Calculated properties

carbon disulfide [P4_2/mnm], external pressure of 4.5 GPa by HSE06+D3 → a 4.733 Å, lattice constant c 5.465 Å, crystallographic density D_x 2.065 g cm⁻³, mean NN distance 1.534 Å, smallest first-neighbour distance of carbon 1.534 Å, longest C–neighbour distance in the first coordination sphere 1.534 Å [measured: CS2 (phase not stated) at ambient pressure: density = 1.5539 g/cm³ (157.5 K)]
C6H11NO5 [P1] by r²SCAN+D3(BJ) → a 5.390 Å, cell length b 5.789 Å, lattice constant c 6.504 Å, crystallographic density D_x 1.616 g cm⁻³, mean NN distance 1.078 Å
IrBaK2O4 [I-4m2], biaxial ε_∥ = -2%, (001) plane by DFT-HSE06 → a 6.200 Å, lattice constant c 7.195 Å, crystallographic density D_x 5.664 g cm⁻³, mean NN distance 2.207 Å, smallest first-neighbour distance of barium 2.851 Å, longest Ba–neighbour distance in the first coordination sphere 2.851 Å
TiTaCr2N4 [Pmm2], at 4.5 GPa by DFT-r2SCAN (remark: doubtful) → a 3.009 Å, cell length b 4.249 Å, lattice constant c 5.915 Å, crystallographic density D_x 8.538 g cm⁻³, mean NN distance 2.081 Å, avg. NN distance at the Ta site (6 neighbors) 2.140 Å
Pt2HfNbS8 [C2/m] by r²SCAN+rVV10 → a 23.12 Å, cell length b 3.513 Å, lattice constant c 6.106 Å, crystallographic density D_x 6.369 g cm⁻³, mean NN distance 2.440 Å, angle β between the conventional lattice vectors a and c 105.2 degrees
cobalt [Fm-3m] by DFT-PBEsol → a 3.464 Å, crystallographic density D_x 9.418 g cm⁻³, mean NN distance 2.449 Å [measured: a = 3.545 Å (α, fcc, above 422 C), density = 8.8 g/cm³ (fcc, 298 K)]
Bi4Ag2Mg2Sr3 [P-3m1], biaxial ε_∥ = +1.2%, (0001) plane by DFT-r2SCAN → a 4.928 Å, lattice constant c 16.57 Å, crystallographic density D_x 6.495 g cm⁻³, mean NN distance 3.065 Å, smallest first-neighbour distance of bismuth 2.846 Å, longest Bi–neighbour distance in the first coordination sphere 2.994 Å
krypton [P6_3/mmc], external pressure of 1 GPa by HSE06+D3 → a 3.921 Å, lattice constant c 6.402 Å, crystallographic density D_x 3.266 g cm⁻³, mean NN distance 3.921 Å, smallest first-neighbour distance of krypton 3.921 Å, longest Kr–neighbour distance in the first coordination sphere 3.921 Å [measured: Kr (P63/mmc): a = 4 Å (film, 26 K); Kr (fcc, Fm-3m) at ambient pressure: density = 3 g/cm³ (85 K, X-ray)]
Ni5Co [P4/mmm], biaxial ε_∥ = +0.5%, (001) plane by DFT-PBEsol → a 2.454 Å, lattice constant c 10.39 Å, crystallographic density D_x 9.354 g cm⁻³, mean NN distance 2.444 Å, smallest first-neighbour distance of cobalt 2.444 Å, longest Co–neighbour distance in the first coordination sphere 2.454 Å
Tl3AlNi6Y2 [C2/m], biaxial ε_∥ = +1%, (100) plane by DFT-r2SCAN → a 10.14 Å, cell length b 8.445 Å, lattice constant c 5.691 Å, crystallographic density D_x 9.427 g cm⁻³, mean NN distance 2.542 Å, smallest first-neighbour distance of thallium 2.567 Å
MoHf2SiC4 [P3m1] by DFT-r2SCAN → a 3.369 Å, lattice constant c 11.16 Å, crystallographic density D_x 8.012 g cm⁻³, mean NN distance 2.006 Å
Ni3CoSiGe [P3m1] by DFT-r2SCAN → a 3.905 Å, lattice constant c 4.988 Å, crystallographic density D_x 8.464 g cm⁻³, mean NN distance 2.323 Å, smallest first-neighbour distance of cobalt 2.449 Å, longest Co–neighbour distance in the first coordination sphere 2.626 Å
CsCoZrF7 [Cmcm] by PBE+U → a 6.576 Å, cell length b 11.32 Å, lattice constant c 8.419 Å
AlGa6P6As [R3m], external pressure of 2 GPa by DFT-r2SCAN → a 3.850 Å, lattice constant c 66.00 Å, crystallographic density D_x 4.151 g cm⁻³, mean NN distance 2.349 Å
Zn4Au5Ge [P4/mmm] by DFT-PBEsol → a 3.148 Å, lattice constant c 15.95 Å, crystallographic density D_x 13.86 g cm⁻³, mean NN distance 2.722 Å, smallest first-neighbour distance of gold 2.700 Å, longest Au–neighbour distance in the first coordination sphere 3.148 Å
La4AsS7 [P-4m2] by DFT-r2SCAN → a 4.034 Å, lattice constant c 16.98 Å, crystallographic density D_x 5.138 g cm⁻³, mean NN distance 2.915 Å
Hg3ZnBeTe5 [Pm], biaxial ε_∥ = -1%, (001) plane by DFT-HSE06 → a 7.639 Å, cell length b 4.405 Å, lattice constant c 18.58 Å, crystallographic density D_x 7.051 g cm⁻³, mean NN distance 2.650 Å, smallest first-neighbour distance of mercury 2.785 Å
Zr2TiS2Se4 [P3m1], external pressure of 0.5 GPa by r²SCAN+rVV10 → a 3.667 Å, lattice constant c 17.89 Å, crystallographic density D_x 4.863 g cm⁻³, mean NN distance 2.587 Å, avg. NN distance at the Zr site (6 neighbors) 2.640 Å
δ-SnAu [P6_3/mmc], +0.75% uniaxial deformation along [0001] by DFT-r2SCAN → a 4.352 Å, lattice constant c 5.626 Å, crystallographic density D_x 11.36 g cm⁻³, mean NN distance 2.846 Å, smallest first-neighbour distance of gold 2.813 Å, longest Au–neighbour distance in the first coordination sphere 2.879 Å [measured: unstrained SnAu (NiAs type, P63/mmc): density = 11.6 g/cm³; unstrained SnAu (NiAs-type hexagonal, P63/mmc): a = 4.322, c = 5.523 Å (literature experimental structure)]
Hg3SnCd2Te6 [Cm] by DFT-r2SCAN → a 14.41 Å, cell length b 4.329 Å, lattice constant c 12.30 Å, crystallographic density D_x 8.206 g cm⁻³, mean NN distance 3.010 Å, angle β between the conventional lattice vectors a and c 115.5 degrees
barium hexafluoronickelate(IV) [R-3m] by DFT-r2SCAN → a 7.308 Å, lattice constant c 6.960 Å, crystallographic density D_x 4.798 g cm⁻³, mean NN distance 1.909 Å
Sn2Mn3 [Pnma], biaxial ε_∥ = -1.5%, (001) plane by DFT-PBEsol → a 7.148 Å, cell length b 5.197 Å, lattice constant c 8.341 Å, crystallographic density D_x 8.622 g cm⁻³, mean NN distance 2.544 Å, smallest first-neighbour distance of tin 2.565 Å [measured: Sn2Mn3 (Pnma): a = 7.555, b = 5.499, c = 8.584 Å (X-ray powder diffraction, on the paper's own axes)]
sodium trichloride [R-3m], +1% uniaxial deformation along [1-100] by DFT-PBEsol (remark: doubtful) → a 4.392 Å, lattice constant c 21.19 Å
As2Se3 [C2/m], +1% uniaxial strain along [010] by HSE06+D3 → a 13.73 Å, cell length b 3.742 Å, lattice constant c 9.456 Å, crystallographic density D_x 5.308 g cm⁻³, mean NN distance 2.460 Å, smallest first-neighbour distance of selenium 2.403 Å [measured: As2Se3 (C2/m): a = 13.37, b = 3.73, c = 9.31 Å (powder, diffraction, on the paper's own axes); unstrained As2Se3 (amorphous): density = 4.6 g/cm³]
niobium pentoxide [P-1], external pressure of 12 GPa by HSE06+D3 → a 3.783 Å, cell length b 4.032 Å, lattice constant c 5.154 Å, crystallographic density D_x 6.082 g cm⁻³, mean NN distance 1.857 Å, smallest first-neighbour distance of oxygen 1.826 Å [measured: Nb2O5 (phase not stated) at ambient pressure: density = 4.55 g/cm³]
MgCa5Te5S [Cm], biaxial ε_∥ = -1.5%, (100) plane by DFT-HSE06 → a 7.706 Å, cell length b 12.94 Å, lattice constant c 7.519 Å, crystallographic density D_x 4.211 g cm⁻³, mean NN distance 2.933 Å, smallest first-neighbour distance of calcium 2.923 Å
Ga7N5P2 [I-4m2] by DFT-r2SCAN → a 3.396 Å, lattice constant c 33.05 Å, crystallographic density D_x 5.405 g cm⁻³, mean NN distance 2.036 Å, smallest first-neighbour distance of phosphorus 2.262 Å, longest P–neighbour distance in the first coordination sphere 2.262 Å
BiMg2KRbSb [C2] by DFT-PBEsol → a 9.712 Å, cell length b 16.86 Å, lattice constant c 6.880 Å, crystallographic density D_x 4.193 g cm⁻³, mean NN distance 3.175 Å
CoCuK2H6 [P-3m1] by DFT-r2SCAN → a 5.574 Å, lattice constant c 4.659 Å, crystallographic density D_x 2.738 g cm⁻³, mean NN distance 1.848 Å
Bi8Te3 [R-3m] by r²SCAN+D3(BJ) → a 4.480 Å, lattice constant c 66.59 Å, crystallographic density D_x 8.842 g cm⁻³, mean NN distance 3.083 Å, smallest first-neighbour distance of tellurium 3.082 Å, longest Te–neighbour distance in the first coordination sphere 3.259 Å
FeC6Ge2N6 [P-3], external pressure of 1 GPa by r²SCAN+rVV10 (remark: doubtful: the cells may differ in a second way, such as a distortion that only some of them made, so their differences needn't come from the stated change) → a 7.040 Å, lattice constant c 4.989 Å, crystallographic density D_x 2.770 g cm⁻³, (V − V_0)/V_0 -8.524 %
Ta4BaO6 [P4/mmm] by DFT-r2SCAN → a 4.187 Å, lattice constant c 8.193 Å, crystallographic density D_x 11.06 g cm⁻³, mean NN distance 2.166 Å